güggenite (Cu2MgO3): calculated and measured properties

Band gap
- calculated, BEEF-vdW: 0.00 eV
- calculated, r2SCAN: 1.32 eV
- calculated, PBEsol: 0.00 eV
- calculated, PBE: 0.00 eV
- calculated, r2SCAN+U: 2.03 eV
- calculated, PBEsol+DMFT: 2.55 eV
- calculated, r2SCAN+rVV10: 0.00 eV
- calculated, SCAN: 0.00 eV
- calculated, TM: 0.00 eV
- calculated, HSE06: 0.00 eV
- calculated, LDA: 0.00 eV
- calculated, LAK: 0.00 eV
- calculated, vdW-DF-cx: 0.00 eV
- calculated, N12: 0.00 eV
- measured: 1.0 eV

Néel temperature
- calculated, r2SCAN linear response, Monte Carlo: 184 K
- calculated, r2SCAN: 184 K
- measured: 95 K

Volume
- calculated, optPBE-vdW: 10.41 Å³/atom
- calculated, PBEsol: 9.929 Å³/atom
- calculated, AM05+U: 9.854 Å³/atom
- calculated, r2SCAN+rVV10: 9.8 Å³/atom
- calculated, PET-MAD-S 1.6 (machine-learned potential): 9.92 Å³/atom
- calculated, r2SCAN+U+rVV10: 9.75 Å³/atom
- calculated, AM05: 9.919 Å³/atom
- calculated, HSE06: 10.07 Å³/atom
- calculated, r2SCAN: 9.96 Å³/atom
- calculated, CHGNet 0.3.0 (machine-learned potential): 10.35 Å³/atom
- calculated, LDA: 9.327 Å³/atom
- calculated, PET-OMat-S (machine-learned potential): 10.42 Å³/atom
- calculated, PBE: 10.45 Å³/atom
- calculated, PET-OMAD-S (machine-learned potential): 9.929 Å³/atom
- measured: 9.94 Å³/atom (diffraction)